Calculated properties

- ordered Al0.25In0.75P0.75Sb0.25 (Pm, monoclinic), +2.4% strain applied along the [100] axis: PBEsol (remark: doubtful: the gap is so narrow that the bands may be crossed or inverted) calculated smallest direct gap 0.078 eV
- Pb2Cd2SeSTe2 (Pm): HSE06 (remark: without LO-TO splitting) top optical phonon 195 cm-1
- SnPb3S3Se (R3m, rhombohedral): HSE06 mean electron mass 0.15 m_e
- CaZnOS (P63mc): PBEsol (remark: without LO-TO splitting) top optical phonon 604 cm-1
- Mo2TiS3Se3 (P3m1, trigonal): rVV10 bulk modulus 46 GPa
- B2 AlPt (Pm-3m, cubic): PBEsol density 12.87 g/cm³, mean distance to the nearest neighbour 2.650 Å, lattice constant a 3.060 Å, mean distance from the Al site to its 8 nearest neighbours 2.650 Å; vs expt.: AlPt (P213): density = 12.8 g/cm³ (X-ray)
- SrZnHgAl2 (Cmcm): AM05 energy of formation -0.3 eV/atom
- Cd5SSe2Te2 (I4mm): vdW-DF-C09 energy of formation -0.4 eV/atom
- ordered Hf0.5Zr1.5Zn (P4mm, tetragonal): PET-OMat-S (machine-learned potential) shear modulus (Hill average) 39.40 GPa, Young's modulus (Hill average) 103.8 GPa, elastic constant C11 141.0 GPa, elastic constant C12 57.30 GPa, elastic constant C13 83.15 GPa, elastic constant C33 122.9 GPa
- SrZnO2 (Pnma, orthorhombic), at p = 8 GPa: HSE06 calculated smallest direct gap 4.066 eV; vs expt.: SrZnO2 (Pnma): band gap = 3.95 eV (nanostructure, optical absorption edge)
- rhombohedral BaTiO3 (R3m), +0.75% uniaxial strain along [11-20]: r²SCAN energy relative to the unstrained cell 0.284 meV/atom, uniaxial stress, positive in tension 0.896 GPa
- TlGa4AlSb6 (P3m1, trigonal): r²SCAN energy of formation -0.2 eV/atom
- LiBa4B3N6 (Im-3m): r2SCAN0 calculated smallest direct gap 4.698 eV
- ZnCd3SSe2Te (Cm): GW (G₀W₀@HSE06) calculated band gap 1.7 eV
- PtSb2 (Fm-3m, cubic): HSE06 lowest optical phonon at the zone centre (negative if imaginary) 110.5 cm⁻¹
- TaRe3 (P2/m, monoclinic): HSE06 (remark: doubtful: it includes the strain energy of another functional's geometry) energy of formation -0.1 eV/atom
- ZrTi2Ag (P4/mmm, tetragonal): PBEsol elastic constant C13 103.3 GPa, elastic constant C33 135.8 GPa, elastic constant C44 77.33 GPa, Drude plasma energy (mean over directions) 3.205 eV, Drude plasma energy (in the basal plane) 3.349 eV, Drude plasma energy (along c) 2.897 eV
- MoRu2Zn (Fm-3m), at 10 GPa: PBEsol volume 13 Å³/atom
- TiPtSi (P63mc): r2SCAN-L volume 15 Å³/atom
- IrAsTe (P2_13, cubic): r²SCAN volume 20 Å³/atom
- BiBr3 (C2/m): rVV10 volume 36 Å³/atom; vs expt.: volume = 36.37 Å³/atom (diffraction)
- MoSeTe (P-3m1, trigonal): HSEsol calculated band gap 0.0 eV
- SiP (R-3m, rhombohedral), at p = 1.5 GPa: optPBE-vdW lowest optical phonon at the zone centre (negative if imaginary) 110.2 cm⁻¹
- ZnRuGa (Pmmm, orthorhombic), with the lattice vectors of MgRuGa: SevenNet-l3i5 (machine-learned potential) (remark: without LO-TO splitting) top optical phonon 268 cm-1